Crystal & Space group & System & Functional & Volume [Å³/atom] & lab value \\
\hline
TaPt3 & P21/m, No. 11 & - & r²SCAN & 15.6 & volume = 15.35 Å³/atom (diffraction) \\
Y2CoSi2 & C2/m, No. 12 & - & r²SCAN & 18.9 & - \\
spinel CuIn5S8 & - & - & r²SCAN & 22.1 & - \\
Co2MnGa & P4/mmm & - & r²SCAN & 11.8 & - \\
Gd3Y3Fe23 & R3m, No. 160 & - & r²SCAN & 15.4 & - \\
HfTeS & P3m1, No. 156 & - & rev-vdW-DF2 & 26.1 & - \\
Ca7MgZr8(BO3)16 & R-3, No. 148 & spin polarisation off & PBE0 & 11.2 & - \\
Tm2Ir2Cu & Immm, No. 71 & - & r²SCAN & 18.7 & - \\
TaMo4 & I4/m & - & r²SCAN & 16.0 & - \\
Cu8Al7ZrO16 & R-3m & - & B3LYP & 10.8 & - \\
AgCuCdSiS4 & I-4 & - & HSE06+D3 & 20.0 & - \\
Hf4ZrC4 & P-1, No. 2 & - & r²SCAN & 14.0 & - \\